SnGeO₃ [Cm]; mBJ; calculated band gap: 0.15 eV
WZrS2Te2 [P-6m2], on the lattice of WMoS2Te2; HSEsol; calculated band gap: 0.00 eV
NaCrO₂ [C2/m], +1.5% (001) biaxial strain; PBE+U; calculated band gap: 3.04 eV
CdTiO₃ [R3c]; SCAN; calculated band gap: 3.00 eV [expt.: CdTiO3 (Pnma): band gap = 2.8 eV (powder, diffuse reflectance)]
In₃GaBi₄ [Pmm2]; PBE+D4; calculated band gap: 0.00 eV
LiBiGe₂O₆ [P4/mmm]; HSE06+D3(BJ); calculated band gap: 2.19 eV
GeSi₇ [Amm2]; PBE0; calculated band gap: 1.88 eV
VHfSSe₃ [P3m1], [11-20] axis strained uniaxially by +1%; PBE+D3(BJ); calculated band gap: 0.00 eV